Calculated properties

- cubic perovskite BaFeO3, uniaxial strain ∥ [001]: +2.4%: LDA+U density of states within about 0.2 eV of the Fermi energy 0.341 states/eV per atom, spin polarisation near the Fermi level 13.28 %, maximum site-projected spin moment 3.785 Bohr magnetons
- tetragonal MgCoMn2B [P4/mmm, #123]: PET-OMat-S (machine-learned potential) G_VRH 61.01 GPa, Young's modulus E in the Hill approximation 153.5 GPa, elastic constant C11 236.1 GPa, elastic constant C12 10.18 GPa, elastic constant C13 52.84 GPa, elastic constant C33 254.9 GPa
- monoclinic In4Pd6SnPb [C2/m, #12], biaxial ε∥ = +1%, (100) plane: r2SCAN density of states within about 0.4 eV of the Fermi energy 0.300 states/eV per atom, energy relative to the unstrained structure 1.653 meV/atom, average in-plane normal stress (+ tensile, − compressive) 1.409 GPa
- tetragonal ReFe4Co4Ni [P4mm, #99]: SevenNet-l3i5 (machine-learned potential) (remark: doubtful: it relaxed to a cell whose proportions differ from the given one's by over 8%) elastic constant C44 138.7 GPa, VRH Poisson's ratio 0.335, isotropic aggregate VP 5.810 km s⁻¹, polycrystalline shear wave velocity 2.894 km s⁻¹, elastic-constant Debye temperature TD 431.1 K
- spinel-type Li2MoO4: r2SCAN average volume per atom 10.6 Å³/atom; vs experiment: Li2MoO4 (R-3): volume 13.49 Å³/atom (150 K, diffraction)
- monoclinic Mg2Cd3ZnO6 [P2/m, #10], uniaxial strain ∥ [010]: -0.5%: r2SCAN longest center-to-vertex distance in the O coordination polyhedron 2.547 angstrom, mean lateral strain ε_lat 0.157 %
- tetragonal CaZnSiGeN4 [I-4, #82]: HSE06+BSE 589 nm refractive index with excitonic contributions included 2.347
- monoclinic CuSnGeO5 [C2/c, #15], in the CdSnGeO5 lattice: HSE06 computed electronic band gap 2.57 eV
- La4AsPTe2 [Pmm2], -1% biaxial strain in the (001) plane: r2SCAN longest center-to-vertex distance in the As coordination polyhedron 3.134 angstrom, strain perpendicular to the (001) plane 0.783 %
- SrAg2Te2 [I4/mmm]: HSE06 mass density 6.632 g/cc, average nearest-neighbor distance 3.040 angstrom, lattice parameter a 4.300 angstrom, c 15.13 angstrom, shortest Ag nearest-neighbor distance 2.915 angstrom
- Ba3GeAlSn2 [Imm2]: PET-MAD-S 1.6 (machine-learned potential) G_VRH 21.37 GPa, Young's modulus E in the Hill approximation 53.04 GPa, VRH Poisson's ratio 0.241, isotropic aggregate VP 3.513 km s⁻¹, polycrystalline shear wave velocity 2.052 km s⁻¹, elastic-constant Debye temperature TD 207.1 K
- trigonal W2CoNi2Si4 [P3m1, #156]: PBEsol density of states within about 0.2 eV of the Fermi energy 0.323 states/eV per atom, G_VRH 75.87 GPa, Young's modulus E in the Hill approximation 202.1 GPa, elastic constant C11 274.9 GPa, elastic constant C12 164.9 GPa, elastic constant C13 149.8 GPa
- trigonal GeBi2Sb2S7 [P-3m1, #164]: rVV10 (remark: doubtful) hole effective mass mh* harmonically averaged over directions 0.405 m₀
- InGaAl3Sb5 [Cm], -0.8% biaxial strain in the (001) plane: PBEsol computed direct gap Eg,dir 0.662 eV
- tetragonal BaMnAl6 [P4/mmm, #123]: r2SCAN (remark: without LO-TO splitting) maximum zone-center phonon frequency (no LO-TO splitting) 340 cm^-1
- monoclinic LaSc3As4Se4 [Pm, #6]: M08-SO computed electronic band gap 2.42 eV